crystal; symmetry; case; lab value; functional; remark; result
Au4Sn; I4/m; -; -; vdW-DF-cx; -; density of states within about 0.4 eV of the Fermi energy 0.319 states/eV per atom
wurtzite MgTe; -; -; -; DFT (LDA); doubtful: it includes the strain energy of another functional's geometry; total energy per atom referenced to the zinc-blende (B3) structure 1.08 meV/atom
ordered Mg0.4Zn0.6S0.8Se0.2; Imm2; -; -; DFT-PBEsol; -; "hole effective mass m_h* harmonically averaged over directions 0.520 m_0; arithmetic mean of the Voigt and Reuss shear moduli 24.57 GPa; E_Hill 65.64 GPa; Poisson's ratio ν_H in the Hill approximation 0.336; speed of sound (longitudinal, polycrystalline) 5.292 km/s"
AlGaNiRu; Pmmm; -; -; DFT-PBEsol; -; "minimum optical phonon frequency ω_min at the Γ point (imaginary modes negative) 134.6 cm⁻¹; electron-phonon mass enhancement parameter λ 0.152; mean free path of electrons at 300 K 26.14 nm"
GaIr2Ti; Fm-3m; -; -; DFT (LDA); -; volume 14 A^3/atom
cubic HgTe; F-43m; -; band gap = 0.0 eV (300 K); r2SCAN0; -; calculated E_gap 0.4 eV
MgPd2Ag; Fm-3m; -; -; DFT-PBEsol; -; "second-order elastic constant C44 78.19 GPa; ħω_p (directional average) 5.701 eV; ρ × λ (directional average) 16.05 10⁻¹⁶ Ω m²; Poisson's ratio ν_H in the Hill approximation 0.399"
O3PbSn; R-3; -; O3PbSn (Fd-3m): volume = 15.39 Å³/atom (diffraction); DFT (r2SCAN); -; volume 17 A^3/atom
K2AuBr3Cl; Amm2; -; -; MACE-MPA-0 (machine-learned potential); -; "polycrystalline transverse sound velocity 1.200 km/s; Debye temperature from elastic constants 121.4 K"
Cu2In; R3m; lattice fixed to that of Ag2In; -; DFT (r2SCAN); -; "average distance from each atom to its closest neighbor 2.738 Å; average Cu-site bond length (12 nearest neighbors) 2.975 Å"
ordered WSe1.5Te0.5; P3m1; (0001) plane strained biaxially by +1.5%; -; DFT (LDA); -; volume 21 A^3/atom
AuCu2VSe4; P-42m; -; -; hybrid DFT (HSE06); -; "D_calc 5.914 g/cm3; average distance from each atom to its closest neighbor 2.386 Å; length of lattice vector a 5.723 Å; lattice constant c 5.922 Å; average Au-site bond length (4 nearest neighbors) 2.570 Å"
NiPd2Sc3; P4/mmm; -; -; DFT-PBEsol; -; volume 17 A^3/atom
SSb2Sc3; P-3m1; -; -; HISS; -; volume 22 A^3/atom
rock-salt GaN; Fm-3m; +1% uniaxial strain along [001]; -; DFT (LDA); -; "total energy per atom referenced to zero strain 0.744 meV/atom; applied uniaxial stress (σ > 0 for tension) 2.575 GPa"
ordered Mg0.25Cd0.75S0.5Se0.5; R3m; (0001) plane strained biaxially by -1%; -; DFT-PBEsol; -; "total energy per atom referenced to zero strain 1.678 meV/atom; average in-plane stress (tensile positive) -1.330 GPa"
chalcopyrite N2SnZn; I-42d; -; -; DFT-PBEsol; -; volume 13 A^3/atom
Pb3S4Sn; R-3m; under 2 GPa; -; DFT-PBEsol; without LO-TO splitting; maximum zone-center phonon frequency (no LO-TO splitting) 242 cm⁻¹
CdCs2F6Li; I4/mmm; -; -; DFT-PBEsol; -; "D_calc 5.134 g/cm3; average distance from each atom to its closest neighbor 2.334 Å; length of lattice vector a 6.117 Å; lattice constant c 8.629 Å; average Li-site bond length (6 nearest neighbors) 2.154 Å"
LiPtSiY; F-43m; -; -; DFT-PBEsol; -; ε_s 26
SiSrZn3; I4mm; -; -; BLYP; -; volume 21 A^3/atom
NTi; -; -; -; BEEF-vdW; -; density of states within about 0.4 eV of the Fermi energy 0.439 states/eV per atom
GaB3N4; P-43m; -; -; PET-OMAD-S (machine-learned potential); -; "mean phonon thermal conductivity κ_ph at a temperature of 300 K 94.50 W/(m K); mean κ_lat of the monoisotopic crystal at T = 300 K 105.6 W/(m K)"
AlCZr2; P6_3/mmc; lattice fixed to that of Ti2AlC; -; DFT (r2SCAN); -; calculated E_gap 0.0 eV
ordered Hg0.5Cd0.5Se; Pmc2_1; -; -; DFT (LDA); doubtful: it includes the strain energy of another functional's geometry; enthalpy of formation -0.4 eV atom⁻¹
Ir2Nb; Cmcm; -; -; DFT (r2SCAN); -; "electron-phonon mass enhancement parameter λ 0.584; mean free path of electrons at 300 K 3.804 nm"
Hf2N; I4_1/amd; lattice fixed to that of Ti2N; -; hybrid DFT (HSE06); -; density of states within about 0.2 eV of the Fermi energy 0.282 states/eV per atom
O6SrTa2; P-31m; -; -; optB86b-vdW; -; enthalpy of formation -3.2 eV atom⁻¹
CGeSi2; P-4m2; -; -; hybrid DFT (HSE06); -; volume 15 A^3/atom
Cd3PbS4; Cm; (100) plane strained biaxially by +3%; -; hybrid DFT (HSE06); -; "calculated E_g (direct) 2.631 eV; total energy per atom referenced to zero strain 8.322 meV/atom; average in-plane stress (tensile positive) 1.407 GPa"
ordered CuInS0.5TeSe0.5; P1; -; -; PET-MAD-S 1.6 (machine-learned potential); -; compression modulus 55 GPa
AgClCs2; R3m; -; -; hybrid DFT (HSE06); -; "length of lattice vector a 5.069 Å; lattice constant c 27.05 Å; D_calc 3.386 g/cm3; average distance from each atom to its closest neighbor 3.622 Å"